Task: estimate the GGA-PBEsol result for Ti6VMoC4 in R3m.
Answer: resistivity ρ at 300 K 61 μΩ-cm

Task: estimate the r²SCAN result for ordered Mg0.5Zn0.5Te in Pmc21 (biaxial ε∥ = +1.2%, (100) plane).
Answer: largest Mg–ligand distance in the first coordination shell 2.823 Å and lattice strain perpendicular to the (100) planes -0.954 %

Q: What does SevenNet-l3i5 (machine-learned potential) give for Au3InSb2 in I4/mmm?
A: The ΔEf is -0.1 eV per atom.

Q: What does PET-OMat-S (machine-learned potential) give for MgScCu2 in Immm?
A: The volume is 16 Å³ per atom.

Task: estimate the rev-vdW-DF2 result for BaSr5Mg2Ag4 in I4/mmm.
Answer: volume 33 Å³ per atom

Q: What does r²SCAN give for LuZrTaO6 in P42nm?
A: The calculated density is 7.847 g/cm3, the nearest-neighbor distance averaged over all atoms is 2.027 Å, the cell parameter a is 4.869 Å, the c lattice constant is 9.696 Å and the mean Lu-site bond distance (CN = 6) is 2.208 Å.

Q: What does GGA-PBEsol give for PRhF6 in R-3?
A: The K0 is 22 GPa.

Q: What does PET-OMat-S+D3(BJ) (machine-learned potential) give for PbF4 in I4/mmm (+0.5% biaxial strain in the (001) plane)?
A: The strain energy per atom is 0.492 meV per atom and the average in-plane stress (tensile positive) is 1.012 GPa.

Task: estimate the r²SCAN result for MgCaO2 in R-3m (-2.4% equibiaxial strain in (0001), other strain components zero) (remark: without LO-TO splitting).
Answer: highest phonon wavenumber at q = 0 (without LO–TO splitting) 559 cm-1

Q: What does PET-MAD-S 1.6 (machine-learned potential) give for ordered YTe0.5S0.5 in P63/mmc (remark: without LO-TO splitting)?
A: The highest phonon wavenumber at q = 0 (without LO–TO splitting) is 302 cm-1.

Task: estimate the HSE result for LaMo2Ge2C in P4/mmm.
Answer: elastic stiffness constant C33 281.5 GPa, elastic stiffness constant C44 92.16 GPa, Poisson's ratio (Hill) 0.246, polycrystalline longitudinal sound velocity 6.236 km/s, polycrystalline transverse sound velocity 3.619 km/s and Debye temperature from elastic constants 467.4 K

Task: estimate the GGA-PBEsol result for CdPbSe2 in C2/m.
Answer: average nearest-neighbor distance around Pb (CN = 6) 3.013 Å and average nearest-neighbor distance around Cd (CN = 6) 2.864 Å

Task: estimate the DFT-LDA result for HfPdAgAl in F-43m (pressurized to 20 GPa).
Answer: DOS near EF (about ±0.2 eV) 0.354 states/eV per atom and Fermi velocity averaged over the Fermi surface 5.376 10⁵ m/s

Q: What does rev-vdW-DF2 give for ZrRu2In in Fm-3m?
A: The DOS near EF (about ±0.2 eV) is 1.064 states/eV per atom and the Fermi velocity averaged over the Fermi surface is 2.963 10⁵ m/s.

Q: What does SG4 give for Pd2Cd3 in P-3m1?
A: The softest optical mode frequency at q = 0 (negative if unstable) is 83.28 cm-1.

Task: estimate the rev-vdW-DF2 result for Ca6SnSe2S6 in Fm-3m.
Answer: volume 25 Å³ per atom

Q: What does GGA-PBEsol give for SrBiBO4 in C2/m (on the lattice of BaBiBO4) (remark: without LO-TO splitting)?
A: The highest phonon wavenumber at q = 0 (without LO–TO splitting) is 1263 cm-1.

Task: estimate the GGA-PBEsol result for ordered Mg0.4Cd0.6Se0.4S0.6 in Cm.
Answer: effective mass of electrons 0.15 mₑ

Q: What does r²SCAN give for Zr3CN in R-3?
A: The resistivity ρ at 300 K is 124 μΩ-cm.

In experiments on CuCrSe2 (R3m), a = 3.676, c = 19.385 Å (powder X-ray diffraction).
Q: What does r²SCAN give for CuCrSe2 in R3m?
A: The cell parameter a is 3.725 Å, the c lattice constant is 19.07 Å, the calculated density is 5.947 g/cm3 and the nearest-neighbor distance averaged over all atoms is 2.406 Å.

Q: What does r²SCAN give for Ir2Si in Fm-3m?
A: The DOS near EF (about ±0.2 eV) is 0.787 states/eV per atom, the Fermi velocity averaged over the Fermi surface is 6.747 10⁵ m/s, the G_VRH is 72.88 GPa, the Young's modulus (Voigt–Reuss–Hill average) is 201.0 GPa, the elastic stiffness constant C11 is 484.6 GPa and the elastic stiffness constant C12 is 172.7 GPa.

Q: What does WC give for CrRh4 in I4/m (-1% strain applied along the [100] axis)?
A: The net magnetic moment μ is 0.3 μB per atom.

Q: What does OFR2 give for ordered Na0.75Li0.25Cl in Imm2 (remark: doubtful: the cell isn't fully relaxed)?
A: The harmonic mean of the directional hole effective masses is 1.372 mₑ.

Q: What does PET-OMAD-S (machine-learned potential) give for YAgGa in P63/mmc (remark: without LO-TO splitting)?
A: The highest phonon wavenumber at q = 0 (without LO–TO splitting) is 196 cm-1.